Q: What does r2SCAN+rVV10 give for KCu2(SO4)2(OH)·H2O (Cm)?
A: The net magnetization is 0.00 Bohr magnetons per atom.

Task: estimate the r2SCAN+D3 result for NH4CdCl3-type SrHfSe₃.
Answer: net magnetization 0.00 Bohr magnetons per atom

Q: What does r2SCAN+rVV10 give for Pa2RhSb4 (P-4m2)?
A: The net magnetization is 0.00 Bohr magnetons per atom.

Q: What does r2SCAN give for Rb2Ag2GeS4 (C2/c)?
A: The net magnetization is 0.00 Bohr magnetons per atom.

Q: What does r2SCAN+rVV10 give for Rb₂Ba₂BiI₃ (R-3m)?
A: The net magnetization is 0.00 Bohr magnetons per atom.

Task: estimate the r2SCAN result for TiRhZn₂ (Fm-3m).
Answer: net magnetization 0.00 Bohr magnetons per atom

Task: estimate the r2SCAN result for LaBe2B2 (I4/mmm).
Answer: net magnetization 0.00 Bohr magnetons per atom

Task: estimate the r2SCAN result for BaZnF4 (Cmc21).
Answer: net magnetization 0.00 Bohr magnetons per atom

Q: What does r2SCAN give for Fe2CoSi (R-3m)?
A: The net magnetization is 1.39 Bohr magnetons per atom.
Experimentally, Fe2CoSi (F-43m) has a saturation moment per atom of 1.22 μB (polycrystal, 5 K, SQUID magnetometry at 5 T).

Task: estimate the r2SCAN result for CsSbCl₆ (R-3m).
Answer: net magnetization 0.00 Bohr magnetons per atom

Q: What does PBE give for delafossite AgScO₂?
A: The net magnetization is 0.00 Bohr magnetons per atom.

Q: What does r2SCAN+rVV10 give for K₂ReI₆ (P4/mnc)?
A: The net magnetization is 0.00 Bohr magnetons per atom.

Task: estimate the PBEsol result for Ti₂MnAl (F-43m).
Answer: net magnetization 0.00 Bohr magnetons per atom

Task: estimate the r2SCANh result for AlSiCN (P3m1).
Answer: net magnetization 0.00 Bohr magnetons per atom

Q: What does r2SCAN+rVV10 give for Rb₂CuAuBr₆ (I4/mmm)?
A: The net magnetization is 0.00 Bohr magnetons per atom.

Task: estimate the HSE06 result for SrZrAs₂ (R-3m).
Answer: net magnetization 0.00 Bohr magnetons per atom